Compound & Case & lab value & Method & Remark & Maximum zone-center phonon frequency (no LO-TO splitting) [1/cm] \\
\hline
3R-MoSSe & +1% uniaxial strain along [11-20] & MoSSe (Janus 2H-type monolayer, P3m1): highest zone-centre phonon 441 cm⁻¹ (monolayer, 298 K, Raman) & vdW-DF2 & without LO-TO splitting & 389 \\